Computed values

Within r2SCAN+U+rVV10, Ra4CrO5 in Cmcm is found to have an atomic volume of 21.0 Å³ per atom.
Ca2CoMnO5 in Pnma, no. 62 was studied in r2SCAN+U, where its atomic volume equals 12.1 Å³ per atom.
Mn2O3(OH) in Pmc21, no. 26 was studied in r2SCAN+U, where its atomic volume equals 9.3 Å³ per atom.
Within r²SCAN, Rh2ZrAl in Fm-3m is found to have an atomic volume of 15.6 Å³ per atom.
HfNiBe in P-62m, no. 189 was studied in r²SCAN, where its atomic volume equals 13.1 Å³ per atom.
Within r²SCAN, LaGdF6 in P-6m2, no. 187 is found to have an atomic volume of 12.9 Å³ per atom.
Within r²SCAN, V5Al2B4 in Immm, no. 71 is found to have an atomic volume of 10.6 Å³ per atom.
Cs2BiCuCl6 in R-3m, no. 166 was studied in r2SCAN+rVV10, where its atomic volume equals 28.8 Å³ per atom.
Cs2TlCuF6 in Fm-3m, no. 225 was studied in r²SCAN, where its atomic volume equals 18.4 Å³ per atom.
Cs3InH6 in C2/m, no. 12 was studied in r²SCAN, where its atomic volume equals 21.4 Å³ per atom.
AgMnTe2 in I-42d, no. 122 was studied in r²SCAN, where its atomic volume equals 30.8 Å³ per atom.
Within r2SCAN+rVV10, Ra2CaI6 in P-62m, no. 189 is found to have an atomic volume of 40.1 Å³ per atom.
LuO(OH) in R-3m was studied in r2SCANh, where its atomic volume equals 11.1 Å³ per atom.
Within r²SCAN, CdS2O7 in C2/c, no. 15 is found to have an atomic volume of 14.5 Å³ per atom.
MoPoCl2 in Cm, no. 8 was studied in r2SCAN+U+rVV10, where its atomic volume equals 28.3 Å³ per atom.
TiNiCu in I4mm, no. 107 was studied in GGA-PBE, where its atomic volume equals 13.0 Å³ per atom.
Y2WOs3 in P63/mmc, no. 194 was studied in GGA-PBE, where its atomic volume equals 18.6 Å³ per atom.
Within r2SCAN+D3, PNH3Br3 in Cm is found to have an atomic volume of 19.7 Å³ per atom.
Within r2SCAN+rVV10, ordered BeI1.5Br0.5 in P21, no. 4 is found to have an atomic volume of 30.4 Å³ per atom.
MnGe2 in I4/mcm, no. 140 was studied in GGA-PBE, where its atomic volume equals 14.8 Å³ per atom.
Within r2SCAN+rVV10, Li2PdF6 in Pnnm, no. 58 is found to have an atomic volume of 10.4 Å³ per atom. As measured, Li2PdF6 (P21/c) has a volume of 10.73 Å³/atom (diffraction).
Within r2SCAN+U, BaSr3Nb2Mo2O12 in P-4 is found to have an atomic volume of 13.3 Å³ per atom.
RbCoS2 in C2/c, no. 15 was studied in r²SCAN, where its atomic volume equals 26.2 Å³ per atom.
MoCl4 in P-31m, no. 162 was studied in r2SCAN+U+rVV10, where its atomic volume equals 25.2 Å³ per atom.